DFT results

ScMo2O6 [No. 136] was studied in HSE06, where its volume per atom equals 11.4 A^3/atom.

Within r²SCAN+rVV10, Cu2GaBSe4 [No. 82] is found to have an enthalpy of formation of -0.36 eV per atom.

Within r²SCAN+rVV10, the (10-10) facet of TiP-type zirconium monoarsenide is found to have a surface energy of 1.40 J/m2.

Within r2SCAN, ordered Hf0.5Ti0.5O2 [No. 18] is found to have an enthalpy of formation of -3.52 eV per atom. As measured, HfTiO4 (orthorhombic alpha-PbO2 type, disordered, Pbcn) has a formation enthalpy of -2034 kJ/mol (powder, 298 K, oxide-melt solution calorimetry with tabulated oxide enthalpies).

YNiGa [No. 62] was studied in r2SCAN, where its enthalpy of formation equals -0.66 eV per atom.

A Na interstitial (Na(i)) in ordered Ba0.5Sr0.5O [No. 166] was studied in a hydrogen-like model (on r²SCAN's band mass) (remark: a hydrogen-like estimate), where its donor transition level below the conduction band minimum equals 0.01 eV and its deepest defect level measured from the nearest band edge equals 0.01 eV.

Within HSE06, ErPaO4 [No. 123] (remark: 4f levels left out) is found to have a computed direct band gap of 4.36 eV.

Within HSEsol, BaZn2O3 [No. 71] is found to have an enthalpy of formation of -1.97 eV per atom.

Sr3GaN3 [No. 176] was studied in HSEsol, where its enthalpy of formation equals -0.72 eV per atom.

Within r2SCAN, the (102) surface of PrAgSb2 [P4/nmm] (remark: on (102), nearest to Pr and Sb) is found to have a r2SCAN activation energy for dissociation of adsorbed H2 of 0.87 eV, an E_a(H2(g) dissociative adsorption, r2SCAN) of 0.717 eV, an E_FS(H2 dissociation, adjacent fragments, r²SCAN) of 0.48 eV and a r2SCAN saddle-point energy for H2 dissociation of 0.72 eV.

Within HSE06, on the structure from r²SCAN+U, murdochite-type Ni6MnO8 [Fm-3m] is found to have an optical permittivity ε_opt of 5.00.

Within r2SCAN, YbAl2Ge2 [No. 164] is found to have a crystallographic density D_x of 5.94 g/cm3, a formation energy with respect to competing phases of -97 meV/atom, a cohesive energy (E_coh) of 3.89 eV per atom and a N(E_F) of 0.36 per eV per atom.

Ba4CaZr5O15 [P4/mmm] was studied in r2SCAN, where its incompressibility equals 164 GPa.

Within HSE06, Hg3TeS2 [Imm2] is found to have a computed E_gap of 0.00 eV.

A Li interstitial (Li(i)) in MgSnAsP [No. 24] was studied in a hydrogen-like model (on r²SCAN+rVV10's band mass) (remark: a hydrogen-like estimate), where its donor transition level below the conduction band minimum equals 0.02 eV and its deepest defect level measured from the nearest band edge equals 0.02 eV.

A H interstitial (H(i)) in Y2Ni2Cu15 [No. 166] was studied in r2SCAN, where its binding energy (BE) of one additional H atom equals 0.07 eV, its relaxation volume of one H interstitial equals 2.1 Å^3 and its ΔM_tot of the cell on adding one H atom equals 0.00 Bohr magnetons.

Within the study of a defect in DD-RSH-CAM (with r²SCAN+rVV10's lattice and size correction), a Ni interstitial (Ni(i)) in monoclinic arsenic selenide is found to have a depth of the deepest CTL from the closest band edge (DD-RSH-CAM functional) of 0.62 eV.

Within r2SCAN, CaPd4Sb2 [P42/mnm] is found to have an enthalpy of formation of -0.66 eV per atom.

Ag3InF6 [P21/c] was studied in r2SCAN, where its enthalpy of formation equals -1.83 eV per atom.

Within r2SCAN, Pt3Sn2 [No. 63] is found to have a crystallographic density D_x of 14.46 g/cm3, a cohesive energy (E_coh) of 5.21 eV per atom and a N(E_F) of 0.35 per eV per atom.

Within r2SCAN, ordered Hg0.5Cd1.5Pb [No. 166] is found to have a crystallographic density D_x of 10.37 g/cm3, a formation energy with respect to competing phases of 32 meV/atom, a cohesive energy (E_coh) of 1.52 eV per atom and a N(E_F) of 0.42 per eV per atom.

marcasite-type RuTe2 [Pnnm] was studied in r2SCAN, where its shear elastic modulus equals 76 GPa and its tensile modulus equals 186 GPa.

Within r2SCAN, the (102) facet of MnPd3 [No. 123] is found to have an adsorption energy E_ads of H at the r2SCAN level of -0.65 eV, an adsorption energy E_ads of O at the r2SCAN level of 0.11 eV and a r²SCAN adsorption energy difference ΔE_H* − ΔE_O* of -0.76 eV.

In4Ge2O8(OH)F3 [Pc] was studied in r2SCAN, where its self-trapped hole (STH) binding energy equals 0.911 eV and its STH level depth equals 2.24 eV.

HgIn4Te3 [No. 11] was studied in r²SCAN+rVV10, where its magnetic moment per atom equals 0.00 μB/atom.

The (100) surface of SrCaSn2 [Pmma] (sites: 1) was studied in RPA, on RPBE's structures, where its H adsorption energy (RPA) equals -0.22 eV.

The (11-23) surface of Ti3N [R-3c] was studied in r2SCAN, where its CO adsorption energy (r2SCAN) equals -4.538 eV.

Within r²SCAN+U, Li16Mn7HfTe8O48 [R3] is found to have a crystallographic density D_x of 5.35 g/cm3 and a formation energy with respect to competing phases of 71 meV/atom.

The (0001) surface of CsRbSn2O3 [R-3m] was studied in band alignment (HSE06, as a correction to r²SCAN+rVV10), where its height of the HSE06 conduction band edge above the water reduction level at pH 7 equals 2.99 eV, its E(O₂/H₂O) − E_V (HSE06, pH 7) equals -2.63 eV and its minimum HSE06 band-edge margin of the lowest-energy surface for straddling the water redox potentials at neutral pH equals -2.63 eV.

rock salt calcium sulphide [No. 225] was studied in r2SCAN, where its magnetic moment per atom equals 0.00 μB/atom.

Within r2SCAN, LiNiN [No. 26] is found to have a magnetic moment per atom of 0.00 μB/atom.

Within r2SCAN, WBe4Cd3Sn8P16 [No. 82] is found to have an incompressibility of 72 GPa.